Calculated properties

Within CHGNet 0.3.0 (machine-learned potential), TiNiSi-type MnCoGe ([100]–[001] shear strain: +2.25%) is found to have an energy relative to the unstrained cell of 0.498 meV/atom and a shear stress of 0.485 GPa. As measured, BiNbO4 (P-1) has an optical gap of 3.36 eV (at an unstated temperature, by diffuse reflectance, on a polycrystal). Within HSE06, orthorhombic bismuth niobate in Cmc21, orthorhombic ((001) in-plane biaxial strain of -1.5%) is found to have a calculated smallest direct gap of 4.034 eV, an energy relative to the unstrained cell of 5.205 meV/atom and a mean in-plane stress, positive in tension of -3.744 GPa. Al6NP4As in P3m1 was studied in PBEsol, where its volume equals 19 Å³ per atom. Within OFR2, cubic W6NiGa in Pm-3, cubic ((110) in-plane biaxial strain of +2.4%) is found to have a density of states within about 0.2 eV of the Fermi level of 0.599 states/eV per atom. Within HSE06, tetragonal Ag2ScGaS4 in I-42m, tetragonal is found to have a volume of 23 Å³ per atom. Within rev-vdW-DF2, orthorhombic SiCP2 in Pmn21, orthorhombic is found to have a formation energy of 0.4 eV per atom. Within GLLB-SC, tetragonal SrMoS4 in I41/amd, tetragonal ((001) in-plane biaxial strain of +1.5%) is found to have a hole mass (harmonic mean over directions) of 2.304 m_e. Within PBEsol, orthorhombic Ti5In in Cmmm, orthorhombic (+1.5% uniaxial deformation along [010]) is found to have a density of states within about 0.2 eV of the Fermi level of 1.338 states/eV per atom, an energy relative to the unstrained cell of 0.388 meV/atom and a uniaxial stress, positive in tension of 0.813 GPa. monoclinic Sn3Ge7C2 in Cm, monoclinic was studied in r²SCAN, where its formation energy equals 0.5 eV per atom. monoclinic Ir3Co in C2/m, monoclinic (parallel spin configuration) was studied in PBEsol+SOC, where its largest spin moment on one atom equals 1.095 μB and its largest orbital moment on one atom, in size equals 0.038 μB. Within PBEsol, tetragonal Mn2GeSe4 in I-42m, tetragonal (-0.8% uniaxial deformation along [001]) is found to have a largest spin moment on one atom of 3.886 μB, a magnetocrystalline anisotropy (positive for an easy axis) of -0.105 meV/atom, a magnetocrystalline anisotropy per volume (positive for an easy axis) of -0.701 MJ/m³, an orbital moment of the most magnetic element of 0.017 μB and an energy relative to the unstrained cell of 0.082 meV/atom. As measured, unstrained CuInS2 (chalcopyrite, I-42d) has a band gap of 1.5 eV. Within GW (G0W0@HSE06), CuAu-type copper indium sulfide ((001) in-plane biaxial strain of +1.6%) is found to have a calculated smallest direct gap of 0.934 eV and a median energy of the optical transitions of 5.553 eV. NbPd2 in Immm was studied in HSE12s, where its density of states within about 0.2 eV of the Fermi level equals 0.484 states/eV per atom and its mean Fermi velocity equals 6.656 10⁵ m/s. Within evGW@r²SCAN, tetragonal LaBi2O4I in P4/mmm, tetragonal is found to have a calculated smallest direct gap of 3.138 eV. rhombohedral Ta5C4N in R-3m, rhombohedral was studied in HSE06, where its volume equals 11 Å³ per atom. A sheet of NbSe2Cl2 (uniaxially strained in-plane by -2%, normal to a shortest lattice vector) was studied in HSE06, where its calculated smallest direct gap equals 2.233 eV, its energy relative to the unstrained cell equals 2.813 meV/atom and its uniaxial stress, positive in tension equals -1.183 N/m.